## beryllium (P6/mmm)
DFT (r2SCAN) results
density: 1.85 g/cm³
energy above competing phases: 192 meV/atom
cohesive energy: 3.61 eV/atom
states at Fermi level: 0.19 per eV per atom
experimental value: Be (P63/mmc): cohesive energy 78 kcal/mol (298 K); Be (hexagonal, P63/mmc): density 1.82 g/cm³ (293 K)

## La2YPd2 (P4/mbm)
DFT (r2SCAN) results
density: 7.27 g/cm³
energy above competing phases: 43 meV/atom
cohesive energy: 4.71 eV/atom
states at Fermi level: 0.98 per eV per atom

## NbWO5(OH) (P1)
r2SCAN+rVV10 results
volume: 11.6 Å³/atom

## Na2LiPO4 (I-4)
hybrid DFT (HSE06) results
calculated band gap: 6.67 eV

## RbTeO3 (R3m)
DD-r2SCANH with spin-orbit coupling results
excess of the least direct gap over the band gap by DD-r2SCANH: 0.84 eV

## Ag3F2 (Immm)
DFT (r2SCAN) results
volume: 14.3 Å³/atom

## BeSnF4 (Pmn2_1)
DFT (r2SCAN) results
energy of formation: -2.94 eV/atom

## ScTaN2 (P63/mmc)
HSE06 with spin-orbit coupling results
separation of the Weyl points nearest the Fermi level by HSE06: 0.00 Å⁻¹
log10 of the conduction electrons per cm³ at 300 K by HSE06: 17.3

## LaAgAl4Ge2 (R-3m)
DFT (r2SCAN) results
volume: 20.9 Å³/atom

## ditin trioxide (Pmn2_1)
DFT (LDA) results
net moment: 0.00 μB/atom

## indium(II) telluride (P6_3/mmc)
hybrid DFT (HSE06) results
calculated least direct gap: 1.08 eV
experimental value: InTe (P63/mmc): band gap 2.1 eV (film, 1 layer, scanning tunnelling spectroscopy)

## NaAu(IO3)4 (C2)
DFT (r2SCAN) results
net moment: 0.00 μB/atom

## (100) La3Mg2Ag3Cd surface (Amm2)
DFT (r2SCAN) results
surface energy: 0.95 J/m2

## NaRuAs (P4/nmm)
DFT (PBE) results
volume: 19.5 Å³/atom

## ThHfTe4I4 (C2)
r2SCAN+rVV10 results
energy of formation: -0.95 eV/atom

## Cs2PoI6 (Fm-3m)
r2SCAN+rVV10 with independent particles and r2SCAN+rVV10's gap results
electronic permittivity by independent particles: 6.14
spread of the onset of absorption between polarisations: 0.00 eV

## ordered Ba0.25Ca0.75TiO3 (Pm)
r2SCAN+rVV10 results
net moment: 0.00 μB/atom

## niobium oxide phosphate (Cc)
DFT (r2SCAN) results
hydrostatic piezoelectric coefficient: 9.1 pC/N
largest piezoelectric shear coefficient: 20.5 pC/N
largest coupling of a shear thickness vibration: 17.4 %

## TlBO3 (R-3c)
DFT (r2SCAN) results
shear modulus: 45 GPa
Young's modulus: 122 GPa

## MgTiN2 (Pmmn)
DFT (r2SCAN) results
mean electron mass: 0.40 m_e

## defect chalcopyrite CdGa2S4 (I-4)
hybrid DFT (HSE06) results
net moment: 0.00 μB/atom

## yttrium cyanamide (C2/m)
r2SCAN, of the electrons alone results
refractive index: 1.862
birefringence: 0.606

## Li2CuAl (R-3m)
r2SCAN+rVV10 results
energy above competing phases: 32 meV/atom

## PbGe2S3 (P21/c)
r2SCAN+rVV10 results
energy of formation: -0.42 eV/atom

## CaMg2Ga2N4 (C2/m)
DFT (r2SCAN) results
volume: 12.5 Å³/atom

## trisodium hexafluoroaluminate (R3)
DFT (r2SCAN) results
remark: without LO-TO splitting
top optical phonon: 581 cm-1
experimental value: Na3AlF6 (P21/c): highest zone-centre phonon 608 cm⁻¹ (powder, 295 K, ATR infrared)

## strontium hydride bromide (P4/nmm)
r2SCAN+rVV10 results
density-of-states mass of the electrons: 0.53 mₑ
electron mass in the lightest direction: 0.44 mₑ
electron mass in the heaviest direction: 0.82 mₑ
electrons' distance to the next band at their edge: 0.78 eV
density-of-states mass of the holes: 1.08 mₑ
hole mass in the lightest direction: 0.46 mₑ

## Sr2InN (Cmcm)
r2SCAN+rVV10 results
spin polarisation of the current, negative for the minority spin: 0.0 %
root-mean-square Fermi velocity: 4.00 10⁵ m/s
lowest plasma frequency of any direction: 0.81 eV
resistivity times mean free path: 34.4 10⁻¹⁶ Ω m²
resistivity times mean free path, along the best axis: 18.2 10⁻¹⁶ Ω m²
resistivity times mean free path, along the worst axis: 206.5 10⁻¹⁶ Ω m²

## YScS2 (R-3m)
DFT (r2SCAN) results
energy of formation: -2.18 eV/atom

## Li2Tm3PS4 (R3m), temperature: 300
Boltzmann equation in PET-OMat, on a structure that the potential relaxed and DFT didn't results
share of the lattice thermal conductivity that is tunnelling between modes at 300 K by the Boltzmann equation in a learned potential: 3 %
share of the heat-carrying phonons' scattering that is by four-phonon collisions at 300 K by the Boltzmann equation in a learned potential: 8 %
free path beyond which half of the heat is carried at 300 K by the Boltzmann equation in a learned potential: 39.5 nm

## Bi2InPSe3 (P3m1)
rev-vdW-DF2 results
calculated band gap: 0.66 eV

## Ti6Si2B (P-62m)
DFT (r2SCAN) results
net moment: 0.00 μB/atom